First-principles data

Task: estimate the BEEF-vdW result for AlP$_{5}$Y$_{4}$ (space group #87).
Answer: computed band gap 0.00 eV

As measured, MgS (Fm-3m) has a volume of 17.61 Å³/atom (diffraction).
Task: estimate the DFT (PBEsol) result for B4 MgS (hexagonal wurtzite as starting point).
Answer: volume 22.5 Å³ per atom

Task: estimate the DFT (r2SCAN) result for BaCa3Se4 (space group I4/mmm).
Answer: hole mass (harmonic mean over directions) 0.475 m_e and energy relative to the P4/mmm order 5.781 meV/atom

Q: What does PET-MAD-S 1.6 (machine-learned potential) give for BaS$_{5}$Sr$_{4}$ (space group #87)?
A: The volume is 28.8 Å³ per atom.

Q: What does DFT (PBEsol) give for Al$_{4}$FeRh$_{2}$ (space group #139)?
A: The bulk modulus is 171 GPa.

Task: estimate the DFT (PBEsol) result for HfZrMo4O16 (space group C2) (-0.5% biaxial strain in the (001) plane).
Answer: electron effective mass 1.60 electron masses

In experiments on unstrained FeSi2 (Cmce), the hole mass is 0.9 m_e (multi-band fit to Udono's measured conductivity).
Q: What does TASK give for beta-FeSi$_{2}$ ((100)-plane biaxial strain: -3%)?
A: The hole mass (harmonic mean over directions) is 0.824 m_e.

Q: What does r2SCAN+rVV10 give for Ta2MoTe6 (space group P-6m2)?
A: The volume is 27.8 Å³ per atom.